{"formula": "strontium dialuminate (SrAl4O7)", "sg": "C2/c", "case": "gap: G0W0", "xc": "the Bethe-Salpeter equation (on r2SCAN's bands, from G0W0's gap)", "theoretical lowest dipole-allowed excitonic transition energy (using the G_0W_0 gap) [eV]": 6.25}
{"formula": "Na2CdF4", "sg": "I-42d", "xc": "r2SCAN meta-GGA", "optical dielectric constant": 2.24, "wavenumber of the lowest optical phonon at the Γ point [cm^-1]": 81, "highest Γ-point phonon frequency including LO–TO splitting [cm^-1]": 431}
{"formula": "hexagonal argentous oxide", "sg": "P-3m1", "xc": "r2SCAN+rVV10", "volume [Å³ per atom]": 13.9, "experiment": "Ag2O (Pn-3m): volume = 17.50 Å³/atom (diffraction)"}
{"formula": "MoReO4F2", "sg": "P4/mmm", "xc": "r2SCAN+rVV10", "volume [Å³ per atom]": 14.1}
{"formula": "BaSrBe4P4", "sg": "P4/mmm", "xc": "r2SCAN meta-GGA", "theoretical bandgap energy [eV]": 0.50}
{"formula": "XeIBr", "sg": "P2_1/c", "xc": "r2SCAN+rVV10", "volume [Å³ per atom]": 46.7}
{"formula": "bismuth selenoiodide (BiSeI)", "sg": "Pnma", "xc": "r2SCAN+rVV10", "wavenumber of the lowest optical phonon at the Γ point [cm^-1]": 20, "highest Γ-point phonon frequency including LO–TO splitting [cm^-1]": 185}
{"formula": "Ce2SbON", "sg": "P4_2/mmc", "case": "temperature: 300", "xc": "Boltzmann equation in r2SCAN", "lattice thermal conductivity (κ_xx + κ_yy + κ_zz)/3 at 300 K (r2SCAN, BTE) [W m⁻¹ K⁻¹]": 7.75}
{"formula": "KCuZnHfSe4", "sg": "Ama2", "xc": "r2SCAN+rVV10", "ΔE_f [eV atom⁻¹]": -1.04}
{"formula": "V2O5", "sg": "C2", "xc": "r2SCAN meta-GGA", "optical dielectric constant": 6.85, "lowest optical phonon frequency [cm^-1]": -150, "highest Γ-point phonon frequency including LO–TO splitting [cm^-1]": 1051, "largest principal Born effective charge of V [e]": 9.69, "highest principal index of refraction": 2.63, "experiment": "V2O5 (Pmmn): electronic permittivity = 4"}
{"formula": "NaPa2TaO8", "sg": "C2", "xc": "r2SCAN+rVV10", "volume [Å³ per atom]": 12.3}
{"formula": "PdPtTe3", "sg": "R-3m", "xc": "r2SCAN meta-GGA", "spin polarization of the current (negative for minority spin) [%]": 0.0, "ħω_p (minimum over directions) [eV]": 2.79, "maximum directional plasma frequency ω_p,max [eV]": 4.62, "resistivity scaling figure of merit ρ_0 × λ [10⁻¹⁶ Ω m²]": 22.0, "resistivity times electron mean free path along the axis where the product is smallest [10⁻¹⁶ Ω m²]": 17.6, "(ρλ)_max (worst axis) [10⁻¹⁶ Ω m²]": 45.2}
{"formula": "Re2Sb4O13", "sg": "P-1", "xc": "r2SCAN+rVV10", "highest Γ-point phonon frequency without LO–TO splitting [cm^-1]": 1002, "Raman scattering efficiency of the strongest peak in the 700–1400 cm⁻¹ range [10⁻⁹ per cm and steradian]": 594.5, "combined scattering efficiency of all Raman peaks from 700 to 1400 cm⁻¹ (longitudinal optical phonons omitted) [10⁻⁹ per cm and steradian]": 847.2, "fraction of the full spectrum's integrated Raman intensity due to the strongest line from 700 to 1400 cm⁻¹ [%]": 23}
{"formula": "mercury oxide (HgO)", "sg": "C2/c", "xc": "r2SCAN+rVV10", "lowest optical phonon frequency [cm^-1]": 60, "highest Γ-point phonon frequency including LO–TO splitting [cm^-1]": 663, "total bandwidth of hyperbolic dispersion [cm^-1]": 274}
{"formula": "NbC", "sg": "P63/mmc", "xc": "r2SCAN meta-GGA", "ΔE_f [eV atom⁻¹]": -0.62, "experiment": "NbC (NaCl type, Fm-3m): formation enthalpy = -33 kcal/mol (298 K)"}
{"formula": "CsLaO2", "sg": "P6_3/mmc", "xc": "Slack's formula on r2SCAN's elastic constants", "lattice thermal conductivity estimated with the Slack equation at 300 K [W m⁻¹ K⁻¹]": 3.0}
{"formula": "Sr2GeSiC6", "sg": "P-6m2", "xc": "r2SCAN, from the optical spectrum", "Drude plasma energy ħω_p [eV]": 4.85}
{"formula": "Li3YF6", "sg": "Pmn2_1", "xc": "r2SCAN meta-GGA", "total magnetic moment per atom [μB per atom]": 0.00}
{"formula": "AcB2C2", "sg": "P4/mbm", "xc": "r2SCAN, Reuss's bound at 300 K", "r2SCAN-calculated K_Reuss at 300 K [GPa]": 145}
{"formula": "LiOs2Be7Si2", "sg": "P3m1", "xc": "r2SCAN meta-GGA", "minimum over directions of the r2SCAN phonon-limited resistivity ρ at 300 K [uOhm cm]": 47.17, "r2SCAN electrical resistivity anisotropy ratio (max/min)": 1, "ρ_ph(77 K) from Ziman's formula with r2SCAN [uOhm cm]": 3.81, "phonon-limited temperature coefficient of resistivity α (r2SCAN, 300 K) [% per K]": 0.481, "Drude momentum relaxation time at T = 300 K calculated with r²SCAN [fs]": 10.2, "Drude plasma frequency calculated with r2SCAN [eV]": 3.19}
{"formula": "antimony(III) oxychloride (SbOCl)", "sg": "P2_1/m", "case": "start: r²SCAN", "xc": "G0W0 from r2SCAN", "minimum direct G0W0 band gap (r2SCAN starting point) [eV]": 4.03, "E_g,dir − E_g (G0W0 on r2SCAN) [eV]": 0.03}
{"formula": "ScRh4Ir", "sg": "C2/m", "xc": "DFT (PBEsol)", "mass density [g cm⁻³]": 12.63, "DOS(E_F) [per eV per atom]": 0.88}
{"formula": "CsLi4Cl5", "sg": "Amm2", "xc": "HSE06 hybrid DFT", "theoretical bandgap energy [eV]": 6.77}
{"formula": "NaHgF3", "sg": "R3c", "xc": "DD-r2SCANH with spin-orbit coupling", "lowest direct band-to-band transition energy minus band gap in DD-r2SCANH [eV]": 0.00}